tetragonal AuZn₂ (I4/mmm), +0.75% uniaxial strain along [110]; LAK; electronic density of states near the Fermi level (within about 0.2 eV): 0.244 states/eV per atom; avg. Fermi velocity vF: 12.60 10⁵ m/s
orthorhombic TiTaSiGe (Pmmm); PET-OMat-S (machine-learned potential); shear modulus (VRH average): 54.08 GPa; VRH-averaged elastic modulus E: 144.3 GPa
Hg2SSe (P-4m2), on the lattice of Cd2SSe; PBEsol; C44: 13.49 GPa; Poisson's ratio (Voigt–Reuss–Hill average): 0.423; isotropic aggregate VP: 3.172 km s⁻¹; polycrystalline shear wave velocity: 1.160 km s⁻¹; Debye temperature from elastic constants: 131.9 K
Mo3Pt (Pm-3m); EAM (force field); V/N: 17 Å³ per atom; vs experiment: Mo3Pt (Pm-3n): volume = 15.50 Å³/atom (diffraction)
trigonal Co₂Pd (P3̄m1), -1.5% biaxial strain in the (0001) plane; MACE-MPA-0 (machine-learned potential); elastic strain energy: 7.581 meV per atom; average in-plane stress (σxx + σyy)/2 (tensile > 0): -6.691 GPa
orthorhombic PdNi₃GeSi (Pmma); PBEsol (remark: doubtful: it includes the strain energy of another functional's geometry); heat of formation: -0.4 eV/atom
ScZnAlO4 (R3m), -2% biaxial strain in the (0001) plane; PBEsol; lattice constant a: 3.154 Å; c-axis length: 25.70 Å; density ρ: 4.530 g/cm3; mean nearest-neighbour distance: 1.917 Å; minimum distance from O to its nearest neighbors: 1.821 Å; first-shell O bond distance (max.): 2.109 Å
Al4SbPAs2 (Pm), -3% biaxial strain in the (001) plane; PBE; elastic strain energy: 20.90 meV per atom; average in-plane stress (σxx + σyy)/2 (tensile > 0): -4.755 GPa
La3Ag3Si2Ge (P-6); PBEsol; V/N: 22 Å³ per atom
Ti3InO6 (R3); SevenNet-l3i5 (machine-learned potential); V/N: 12 Å³ per atom
3C-SiC (F-43m), at 6 GPa; PBEsol+D3(BJ); εs: 10; vs experiment: SiC (3C, F-43m) at ambient pressure: static permittivity = 9.7 (298 K)
orthorhombic tridymite (SiO2) (C2221); PBEsol; theoretical Eg: 5.6 eV; vs experiment: SiO2 (quartz, P3121): band gap = 9.0 eV (approximate)
MoSi2-type Hf₂Cu; PBEsol; product of resistivity and electron mean free path in the ab plane: 15.23 10⁻¹⁶ Ω m²; (ρλ)_c: 22.84 10⁻¹⁶ Ω m²
Cd3Ag3AsP2 (P-6); PBEsol; heat of formation: 0.1 eV/atom
rhombohedral Y₂Sc₃Al₂N₇ (R3m); PBEsol; theoretical Eg: 0.0 eV
tetragonal Tl₂TaNbO₆ (P4/mmm), +3% uniaxial strain along [110], other dimensions held; r2SCAN (remark: doubtful: it includes the strain energy of another functional's geometry); elastic strain energy: 1.008 meV per atom
PbRuO3 (Pm-3m); LDA (remark: doubtful: it includes the strain energy of another functional's geometry); heat of formation: -1.4 eV/atom
cubic SrSi₂ (P4₃32); HSE06 (remark: doubtful: the step to a band edge, which was taken from another method's bands, may not hold here); theoretical Eg: 0.0 eV; vs experiment: band gap = 0.04 eV (polycrystal, electrical transport)
trigonal Sr₃Nb₂ZrO₉ (P3̄m1); SevenNet-l3i5 (machine-learned potential); V/N: 14 Å³ per atom
wurtzite CdTe (P63mc); BLYP; V/N: 39 Å³ per atom; vs experiment: CdTe (F-43m): volume = 34.01 Å³/atom (diffraction)
cubic Ta₃TiSi₄ (Pm3̄m); PBE; theoretical Eg: 0.0 eV
Hf3ZrTi2N6 (P-1), -0.8% biaxial strain in the (001) plane; r2SCAN; lattice constant a: 3.127 Å; unit-cell edge length b: 5.402 Å; c-axis length: 8.360 Å; density ρ: 10.20 g/cm3; mean nearest-neighbour distance: 2.195 Å; minimum distance from N to its nearest neighbors: 2.170 Å
tetragonal AgAu₂N (P4/mmm), -0.5% biaxial strain in the (001) plane; PBEsol; elastic strain energy: 0.933 meV per atom; average in-plane stress (σxx + σyy)/2 (tensile > 0): -1.461 GPa
tetragonal Gd₂NClI₂ (P4̄m2); HSE06; theoretical Eg: 1.0 eV
trigonal MnNiTe₂ (P3̄m1); PBE; electronic density of states near the Fermi level (within about 0.2 eV): 0.562 states/eV per atom; avg. Fermi velocity vF: 4.471 10⁵ m/s; spin polarisation near the Fermi level: 15.71 %; largest single-site spin moment (m_max): 3.418 μB
hexagonal Sn (P6₃/mmc), -0.8% biaxial strain in the (11-20) plane; GFN1-xTB (tight binding); V/N: 34 Å³ per atom; vs experiment: unstrained Sn (I41/amd): volume = 27.06 Å³/atom (298 K, diffraction)
fluorite-type PtGa2 (Fm-3m), on the lattice of AuGa2; rev-vdW-DF2; theoretical Eg: 0.0 eV; vs experiment: unstrained PtGa2 (CaF2 type, Fm-3m): band gap = 0 eV (a metal, no gap)
hexagonal LiHgC₁₂ (P6/mmm); r2SCAN; electronic density of states near the Fermi level (within about 0.4 eV): 0.125 states/eV per atom
cubic CdZnSc₄O₈ (F4̄3m); PBEsol; Poisson's ratio (Voigt–Reuss–Hill average): 0.320; isotropic aggregate VP: 7.217 km s⁻¹; polycrystalline shear wave velocity: 3.716 km s⁻¹; Debye temperature from elastic constants: 535.5 K
monoclinic In₅GaSb₆ (C2/m), +1.2% shear strain between [010] and [001]; r2SCAN; elastic strain energy: 0.177 meV per atom; shear stress component: 0.161 GPa
tetragonal RuFeGa₂ (P4/mmm), at 6 GPa; PBE; electronic density of states near the Fermi level (within about 0.2 eV): 0.973 states/eV per atom; avg. Fermi velocity vF: 3.163 10⁵ m/s; spin polarisation near the Fermi level: -55.29 %; largest single-site spin moment (m_max): 1.002 μB
β-brass (CuZn) (Pm-3m), -1.2% biaxial strain in the (110) plane; PBE; electronic density of states near the Fermi level (within about 0.2 eV): 0.249 states/eV per atom; avg. Fermi velocity vF: 12.91 10⁵ m/s; elastic strain energy: 2.457 meV per atom; average in-plane stress (σxx + σyy)/2 (tensile > 0): -2.645 GPa